First-principles data

In the lab, unstrained CuMg2 (Fddd) shows a volume of 18.22 Å³/atom (diffraction).
Task: estimate the EAM (force field) result for CuMg2 in #70 ([010] axis strained uniaxially by -1%) (remark: doubtful: it relaxed to a cell whose proportions differ from the given one's by over 8%).
Answer: V/N 19.5 A^3/atom

Task: estimate the PBE+D3(BJ) result for InGaSe2 in R3m.
Answer: me* 0.08 m_e

Task: estimate the PBE+D3(BJ) result for BiAsN2F2 in #15 (under +1.5% shear between [001] and [010]).
Answer: strain energy 0.166 meV/atom and shear stress component 0.210 GPa

Q: What does DFT-PBE give for bismuth antimonate in #65 (+2.4% [010] uniaxial strain, lateral dimensions fixed)?
A: The softest optical mode frequency at q = 0 (negative if unstable) is 75.35 cm^-1 and the orientationally averaged electronic relative permittivity εr,∞ is 6.391.

Task: estimate the DFT-PBEsol result for Zn2STe in P3m1 (-2.25% uniaxial strain along [1-100]).
Answer: V/N 23.2 A^3/atom

Task: estimate the DFT-PBE result for GaIn3P2As2 in #160.
Answer: formation energy -0.24 eV/atom

Task: estimate the WC result for magnesium sulfide in #186.
Answer: me* 0.24 m_e

Task: estimate the MACE-MPA-0 (machine-learned potential) result for PtFe5 in #164.
Answer: formation energy 0.08 eV/atom

Task: estimate the DFT-PBE result for NbTaC in #156 (P3m1-type order, 30% pairs of dissimilar atoms).
Answer: formation energy -0.61 eV/atom

Task: estimate the DFT (LDA) result for Al5NbTi2 in #25 (-1% biaxial strain parallel to (100)).
Answer: DOS within ~0.2 eV of EF 0.491 states/eV per atom

Task: estimate the PET-OMAD-S (machine-learned potential) result for RbKCl2 in P4/mmm.
Answer: V/N 27.7 A^3/atom

Q: What does DFT (LDA) give for indium(I) bromide in #63 ([100] axis strained uniaxially by +1%)?
A: The strain energy is 0.106 meV/atom and the longitudinal stress in uniaxial tension (+) or compression (−) is 0.162 GPa.